Computed values

PbMnWO6 (P312, #149) was studied in r²SCAN, where its enthalpy of formation equals -2.05 eV/atom.
Within r2SCAN+D3(BJ), CuN2 (R-3m, #166) (lattice parameters set to CuO2 values) is found to have a minimum optical phonon frequency ω_min at the Γ point (imaginary modes negative) of 418.7 cm-1.
Within GGA-PBEsol, Pd3Au3In2 (Pmmm, #47) is found to have a volume per atom of 16.6 Å³ per atom.
Sn3Sc2Se3Te3 (C2/m, #12) was studied in MACE-MPA-0 (machine-learned potential), where its minimum optical phonon frequency ω_min at the Γ point (imaginary modes negative) equals -73.31 cm-1.
Within DFT-LDA, BaSrScBiO6 (R3, #146) is found to have a m_h* (harmonic average over directions) of 2.674 m0.
HfNb3O8 (R-3m) (+2% biaxial strain in the (0001) plane, other dimensions held) was studied in DFT-LDA, where its density of states N(E) averaged over approximately E_F ± 0.4 eV equals 0.799 states/eV per atom.
Within GGA-PBEsol, TaCrIr6 (P4/mmm) is found to have a net magnetic moment μ of 0.15 μB per atom.
Within PET-MAD-S 1.6+D3(BJ) (machine-learned potential), rh-In2O3 (ε_[1-100] = -1.5%, uniaxial) is found to have a strain energy of 1.852 meV/atom and a uniaxial stress (+ tensile, − compressive) of -3.074 GPa.
Co3Ga2Al (I4/mmm, #139) was studied in GGA-PBEsol, where its volume per atom equals 11.4 Å³ per atom.
Within GGA-PBEsol, Co3Au3Sn2 (Pm, #6) (ε_[010] = -1%, uniaxial) is found to have a longest Co–X distance (X = first-shell neighbor) of 3.436 angstrom and an average Poisson strain of 0.536 %.
Ir2Sn (Pnma, #62) was studied in N12, where its enthalpy of formation equals -0.11 eV/atom.
Sc4MoIr3 (I4/mmm, #139) was studied in HSE, where its theoretical electronic band gap equals 0.00 eV.
Ba9Ge4O (I4/m, #87) (ε_[001] = +1.5%, uniaxial) was studied in HSE, where its length of lattice vector a equals 13.45 angstrom, its lattice constant c equals 5.666 angstrom, its mass density equals 5.000 g cm⁻³, its average nearest-neighbor distance ⟨d_NN⟩ equals 3.064 angstrom, its shortest bond length from O to its first coordination sphere equals 2.708 angstrom and its longest O–X distance (X = first-shell neighbor) equals 2.833 angstrom.
CsK2Au3Sb2 (R-3m) was studied in HSE, where its onset energy of strong light absorption (abs. coeff. 10/μm) equals 2.210 eV, its reflectance R at λ = 589 nm equals 33.39 %, its real refractive index (589 nm) equals 3.719, its imaginary part of the refractive index at 589 nm equals 0.256, its real refractive index (193 nm) equals 1.214 and its imaginary part of the refractive index at 193 nm equals 1.237.
Ta3ZnN (Cmcm, #63) (at 2 GPa) was studied in r²SCAN, where its density of states N(E) averaged over approximately E_F ± 0.2 eV equals 0.345 states/eV per atom.
Within WC, Pt2Cu3Ga2 (R3m, #160) (ε_[0001] = -1.5%, uniaxial) is found to have a theoretical electronic band gap of 0.00 eV.
Within vdW-DF-cx, La2Ir5PtCd (Cm, #8) (at 10 GPa) is found to have a density of states N(E) averaged over approximately E_F ± 0.2 eV of 0.887 states/eV per atom.
Within r2SCAN+D4, Cu2Ag7 (P-31m, #162) is found to have a volume per atom of 15.9 Å³ per atom.
Within GGA-PBEsol, Na2Li2RhO4 (C2/m, #12) is found to have a mass density of 3.797 g cm⁻³, an average nearest-neighbor distance ⟨d_NN⟩ of 2.004 angstrom, a length of lattice vector a of 10.57 angstrom, a cell length b of 3.142 angstrom, a lattice constant c of 7.608 angstrom and an angle β between the conventional lattice vectors a and c of 128.3 deg.
TeSe2 (C2, #5) was studied in HSE06+D3(BJ), where its enthalpy of formation equals -0.01 eV/atom.
Within GGA-PBEsol, IrPtNi4Si6 (Pmm2, #25) is found to have an enthalpy of formation of -0.57 eV/atom.
L12 Ni3Sn (Pm-3m) (-2.4% uniaxial strain along [001]) was studied in HSE, where its theoretical electronic band gap equals 0.00 eV. As measured, unstrained Ni3Sn (P63/mmc) has a band gap of 0 eV (metallic, no gap).
Within HSE12s, Ta2Rh2In (I4/mmm, #139) is found to have a density of states N(E) averaged over approximately E_F ± 0.2 eV of 0.418 states/eV per atom.
MgCdHfO4 (Imma, #74) was studied in r²SCAN, where its mass density equals 7.040 g cm⁻³, its average nearest-neighbor distance ⟨d_NN⟩ equals 2.090 angstrom, its length of lattice vector a equals 6.222 angstrom, its cell length b equals 6.406 angstrom, its lattice constant c equals 8.977 angstrom and its mean distance d_avg of the 4 nearest atoms from the Cd site equals 2.186 angstrom.